First-principles data

| compound | symmetry | system | theory | remark | result | expt. |
|---|---|---|---|---|---|---|
| HgBeF4 (mercury beryllium fluoride) | I4_1/a | - | DFT (r2SCAN) | - | shear modulus 29 GPa; Young's modulus E 78 GPa | - |
| SrAgAs (strontium silver arsenide) | P6_3/mmc | - | DFT (r2SCAN) | - | bulk modulus B_0 55 GPa | - |
| Al2BN3 | Cmc2_1 | (010) surface plane | DFT (r2SCAN) | - | surface energy per unit area 2.03 J/m2 | - |
| W2NiRu | P4/mmm | neutral Ni vacancy | DFT (r2SCAN) | - | vacancy-induced change in total magnetic moment 0.00 μB | - |
| Na4Li3Ba8AgTe8F8 | P-42m | (114) surface plane | r2SCAN+rVV10 | - | surface energy per unit area 0.48 J/m2 | - |
| Zn3Sn2Ge5P6 | I-43m | - | DFT (r2SCAN) | - | ρ_calc 4.63 g cm⁻³; energy above the convex hull of competing phases 17 meV/atom; cohesive energy (E_coh) 3.37 eV atom⁻¹ | - |
| MnRhB2 (manganese rhodium boride) | P2_1/c | - | DFT (r2SCAN) | - | site magnetic moment (max.) 2.76 μB; J_s 0.93 T; magnitude of the spin polarisation P at the Fermi energy 23 %; lowest energy among non-FM spin configurations, referenced to FM 5 meV per magnetic atom | - |
| Ca8Gd15MnO32 (calcium gadolinium manganese oxide) | C2/m | - | DFT (r2SCAN) | - | shear modulus 45 GPa; Young's modulus E 118 GPa | - |
| ZrV2N3 (zirconium vanadium nitride) | Immm | - | DFT (r2SCAN) | - | volume per atom 10.2 Å³/atom | - |
| InHf2SbS6 | P-31m | (0001) surface | DFT (r2SCAN) | - | ionisation energy 5.11 eV | - |
| CaPdAs | I41md | - | r2SCAN+rVV10 | - | volume per atom 21.2 Å³/atom | - |
| TaGaSb (tantalum gallium antimonide) | P4/nmm | - | DFT (r2SCAN) | - | net magnetization 0.00 μB/atom | - |
| WMoC2 | P-6m2 | face: (0 0 1), rich: C | DFT (r2SCAN) | - | E_surf of the energetically preferred (001) termination in the C-rich limit 3.52 J/m2; (001) work function (most stable termination, C-rich limit) 4.67 eV | - |
| Ag2Al2Te3Se | C2 | (101) surface | the study of adsorption in HSE06+D4 (starting from r2SCAN+rVV10's structures) | at this coverage | E_ads(H) from HSE06+D4 0.28 eV | - |
| U4V2O13(SeO4)4 | P-1 | - | r2SCAN+D4 | - | bulk modulus B_0 25 GPa | - |
| Eu4Te3 (europium telluride) | R-3m | - | r2SCAN+rVV10 | the magnetic order is undecided | site magnetic moment (max.) 7.07 μB; J_s 1.37 T; magnitude of the spin polarisation P at the Fermi energy 100 %; lowest energy among non-FM spin configurations, referenced to FM 3 meV per magnetic atom | - |
| intermetallic V5NiRh2 | P-4m2 | (100) surface plane | DFT (r2SCAN) | - | surface energy per unit area 2.53 J/m2 | - |
| Ti5Sn2O12 (titanium tin oxide) | P2_1/m | (100) surface plane | r2SCAN+U+rVV10 | - | surface energy per unit area 0.06 J/m2 | - |
| eta2-CuAl | C2/m | (51-1) surface | RPBE | - | work function Φ 4.48 eV | - |
| intermetallic Hf2Ga | P6_3/mmc | - | DFT (r2SCAN) | - | shear modulus 59 GPa; Young's modulus E 153 GPa | - |
| Ac2MgHfTe6 (actinium magnesium hafnium telluride) | P2_1/c | (102) surface plane | r2SCAN+rVV10 | - | surface energy per unit area 0.52 J/m2 | - |
| Ba2(PO4)I | Pbca | - | hybrid DFT (HSE06) | - | calculated E_g 5.52 eV | - |
| TiNi6Pt4ZnAl8 | I-4 | - | DFT (r2SCAN) | - | net magnetization 0.00 μB/atom | - |
| Mg3Ga12As14 (magnesium gallium arsenide) | P3m1 | H interstitial (H_i) | DFT (r2SCAN) | - | interstitial hydrogen binding energy -0.78 eV; relaxation volume of one H interstitial -2.9 Å3; change in total cell magnetisation on addition of one hydrogen atom 0.00 μB | - |
| Cs6Sc8O15 | C2/m | - | r2SCAN+rVV10, with faces that a learned potential relaxed and DFT didn't | - | formation energy of a 5 nm nanoparticle from MLIP-relaxed slabs (no DFT relaxation) -3.034 eV atom⁻¹ | - |
| Sc2In4O9 | P-3c1 | - | DFT (r2SCAN) | - | net magnetization 0.00 μB/atom | - |
| Ge2SeS3 | P4_2/nmc | - | r2SCAN+rVV10 | - | net magnetization 0.00 μB/atom | - |
| Li2Ca6Mg3ZrS12 | C2/m | - | DD-RSH-CAM with spin-orbit coupling | - | calculated E_g 3.42 eV | - |
| Mn3Co20B6 (manganese cobalt boride) | Fm-3m | - | DFT (r2SCAN) | - | site magnetic moment (max.) 3.47 μB; J_s 1.54 T; magnitude of the spin polarisation P at the Fermi energy 36 %; lowest energy among non-FM spin configurations, referenced to FM 26 meV per magnetic atom | Mn3Co20B6 (alloy, Fm-3m): saturation moment per atom 0.6931 μB (6 K, SQUID magnetometry) |
| SrPbCdF6 (strontium lead cadmium fluoride) | P-3m1 | - | r2SCAN+rVV10 | - | bulk modulus B_0 86 GPa | - |
| RbFe(CO3)(SeO3) | R3 | (10-17) surface | r2SCAN+U+rVV10 | - | surface energy per unit area 0.35 J/m2 | - |
| intermetallic Sc3Zr2Ni5Sn5 | Imm2 | (010) surface plane, spin polarization neglected | DFT (r2SCAN) | - | surface energy per unit area 1.50 J/m2 | - |